Calculated properties

SZn (P63mc), (0001) biaxial strain, ε = +1.6% | PET-MAD-S 1.6+D3(BJ) (machine-learned potential) | strain energy per atom: 4.745 meV per atom | mean in-plane stress (negative in compression): 2.420 GPa
In2AlNSb2 (I-4m2), -2% biaxial strain in the (001) plane | LAK (remark: doubtful) | strain energy per atom: 6.273 meV per atom
AlGa2N3 (Cm) | HSE06@PBE | calculated VBM–CBM gap: 3.7 eV [lab value: AlGa2N3 (alloy, P63mc): band gap = 4.09 eV (film, photoluminescence peak)]
B2C2MnRh3 (P-6m2) | GGA-PBEsol | DOS within ~0.2 eV of E_F: 0.277 states/eV per atom
CoNi5O6 (P-3m1) | PET-OMat-S (machine-learned potential) (remark: without LO-TO splitting) | highest phonon wavenumber at q = 0 (without LO–TO splitting): 536 1/cm
A-La2O3 | PBE0 | calculated minimum direct band gap: 6.228 eV [lab value: La2O3 (C-form, Ia-3): optical gap = 5.6 eV (film, onset of strong absorption, UV absorption edge)]
BiO6Pb2Ta (Fm-3m) | DFT-LDA | average volume per atom: 15 A^3/atom
LaYLu2O6 (Pm), +2% uniaxial strain along [100] | PET-OMAD-S (machine-learned potential) | strain energy per atom: 2.607 meV per atom | uniaxial stress σ (positive in tension): 2.913 GPa
CHfW (P3m1) | r²SCAN | incompressibility: 253 GPa
AuKLi2O2 (Imm2) | GGA-PBE | average electron effective mass: 0.36 m_e
ordered Hf0.5Ti0.5Ge (Pmmn) | revPBE | DOS within ~0.4 eV of E_F: 0.500 states/eV per atom
MoS4Ta, 2D sheet | GGA-PBEsol | work function Φ: 6.0 eV
ilmenite-type MnNiO3 (R-3), +4.5% uniaxial strain along [1-100], other dimensions held | GGA-PBE (remark: not the ground state) | average distance from each atom to its closest neighbor: 1.960 Å | smallest first-neighbour distance of manganese: 1.934 Å | longest Mn bond length in the first coordination shell: 1.975 Å
Mo2O12TeW (Cm), (001) biaxial strain, ε = -1% | PET-MAD-S 1.6 (machine-learned potential) | average volume per atom: 14 A^3/atom
F6KRbV (F-43m) | GGA-PBE | formation energy: -2.9 eV per atom
Cd4O4PY (P4/mmm), (001) biaxial strain, ε = +2.4% | GGA-PBE | average volume per atom: 17 A^3/atom